Within PBEsol, a neutral Ti vacancy (next to 5 S and 1 Se) in a sheet of Ti3S5Se (27-atom cell) (remark: doubtful: the average over energy may be far from the value at the Fermi level itself, and can even change the other way) is found to have an average DOS within approximately ±0.4 eV of the Fermi level of 0.076 states/eV per atom.
Within HSE06@PBE, HfSn3Si2Ge2O16 (space group Pmm2) is found to have a computed band gap E_g of 3.57 eV.
A neutral vacancy on the scandium sublattice (V_Sc) (site 3 of 3) in trigonal Sc5GaN6 (space group #164) (48-site supercell) was studied in r2SCAN+D3(BJ)-ATM (remark: doubtful: the moment doesn't fit the electron count, so bands are partly filled on this k-mesh), where its total magnetic moment per cell equals 2.241 μ_B and its highest spin magnetic moment among all atomic sites equals 0.261 μ_B.
Within HSE06@PBE, the (11-20) surface of SnGe2SeTe2 (space group P3m1) (6.3 Å film) is found to have a computed min. direct gap of 1.216 eV.
Within PBEsol, hcp Ag is found to have an average volume per atom of 16.7 Å3/atom. Experiment gives it a volume of 17.81 Å³/atom (diffraction).
Neutral interstitial fluorine (F_i) in trigonal Ge2As2Te5 (space group #164) (36-site supercell) was studied in rev-vdW-DF2, where its computed largest gap near E_F equals 0.289 eV and its computed E_LUMO − E_HOMO equals 0.000 eV.
A (001)-oriented surface of cubic MnS (space group #225) (slab thickness = 14.9 Å) was studied in PBEsol (remark: not the ground state), where its vacuum work function equals 4.13 eV.
Lanthanum substituting for zirconium (La_Zr) (site 1 of 2) in tetragonal HfZr3O8 (space group #115) (dopant: La, 16.7%) was studied in PW91 (remark: doubtful: the moment doesn't fit the electron count, so bands are partly filled on this k-mesh), where its total magnetic moment per cell equals 0.749 μ_B and its highest spin magnetic moment among all atomic sites equals 0.084 μ_B.
Within PBEsol, a (100)-oriented surface of orthorhombic W2MoGe2Si4 (space group #42) (slab thickness = 9.2 Å) is found to have an average DOS within approximately ±0.2 eV of the Fermi level of 0.562 states/eV per atom.
Within vdW-DF-cx, monoclinic Hf2TiSnS8 (space group #8) is found to have a computed min. direct gap of 0.564 eV.
Within LDA, Sb substituting for Si (site 2 of 2) in GeSi5N8 (space group I-4) (1 in 10) is found to have an energy of substitution of 5.64 eV.
A (11-20)-oriented surface of trigonal PtCuGaAs (space group #156) (slab thickness = 3.8 Å) was studied in PBEsol, where its vacuum work function equals 4.56 eV.
Within r2SCAN, O substituting for N (site 1 of 4) in Hf4Ti3N7 (space group R-3m) (14.3% O) is found to have a cell length a of 3.123 Å, a c-axis length of 53.55 Å, a mean distance between the dopant and its 6 nearest neighbours of 2.271 Å and an atomic volume change ΔΩ/Ω_0 of 0.271 %.
Ta substituting for Ti in C54 TiSi2 (space group Fddd) (1 in 12) was studied in PBE, where its energy of substitution equals 0.17 eV.
A (11-20)-oriented surface of rhombohedral Zn2SeTe (space group #160) (slab thickness = 4.1 Å) was studied in PBEsol, where its E_vac − E_VBM equals 5.58 eV.
Y4PS3 (space group Pm-3m) was studied in PBE (remark: doubtful), where its formation energy referenced to the Fm-3m phases of YS and YP equals -44.38 meV/atom.
Within PBE, the (100) surface of Ga3Al2Sb5 (space group I-4m2) (6.6 Å film) is found to have an E_vac − E_VBM of 4.71 eV.
Within LDA, a 2D form of monoclinic As4S3Se3 (space group #8) (thickness of 2 layers) (remark: doubtful) is found to have an electron affinity χ of 4.52 eV.
Within RPBE, a sheet of HfSnS2Se2 (space group Pm) (2 layers) (remark: doubtful) is found to have a vacuum work function of 5.71 eV.
Within r2SCAN, a (100)-oriented surface of orthorhombic TaW (space group #65) (slab thickness = 8.1 Å) is found to have an average DOS within approximately ±0.2 eV of the Fermi level of 1.016 states/eV per atom.
Within rSCAN, a (100)-oriented surface of orthorhombic PdNiGeSi (space group #31) (slab thickness = 7.0 Å) is found to have a vacuum work function of 4.68 eV.
A (100)-oriented surface of orthorhombic TaTiSi2 (space group #65) (slab thickness = 3.6 Å) was studied in PBE, where its mean NN distance equals 2.549 Å, its vertical distance between the film's topmost and bottommost nuclei equals 1.904 Å and its minimum nearest-neighbour distance equals 2.548 Å.
Within HSE06@PBE, monoclinic Hf2ZrS5Se (space group #8) is found to have a computed min. direct gap of 1.863 eV.
hexagonal InGaO3 was studied in PET-OMat-S (machine-learned potential), where its average volume per atom equals 12.0 Å3/atom. Experimentally, InGaO3 (P63/mmc) has a volume of 11.42 Å³/atom (diffraction).
cubic AlAg3 (space group #221) was studied in MS2, where its average DOS within approximately ±0.4 eV of the Fermi level equals 0.299 states/eV per atom.
Within PBE, a (001) film of TaC (about 9 Å thick) is found to have a vacuum work function of 3.28 eV.
A 2D form of trigonal Pd3P2S8 (space group #164) (thickness of 2 layers) was studied in r2SCAN, where its computed min. direct gap equals 1.968 eV.
A neutral Si vacancy (next to 3 Ge and 1 Si) in GeSi3 (space group P3m1) (36-atom cell, Ge-rich) was studied in r2SCAN, where its defect formation enthalpy ΔH_f equals 2.88 eV.
A (11-20)-oriented surface of hexagonal AlHfN2F (space group #187) (slab thickness = 6.6 Å) was studied in PBE0@PBE, where its electron affinity χ equals 3.48 eV.
Within PBE, the (010) surface of CaAg (space group Cmcm) (5.7 Å film) (remark: doubtful) is found to have an average DOS within approximately ±0.2 eV of the Fermi level of 0.729 states/eV per atom.
Neutral interstitial hydrogen (H_i) in tetragonal Ba2LaCu2TaO8 (space group #123) (supercell size: 28 atoms, reference: pure elements) was studied in PBE (remark: doubtful: it includes the strain energy of another functional's geometry), where its defect formation enthalpy ΔH_f equals 3.24 eV.
Within PBE, a (010)-oriented surface of orthorhombic NiGe (slab thickness = 7.0 Å) is found to have a surface energy σ of 1.42 J/m².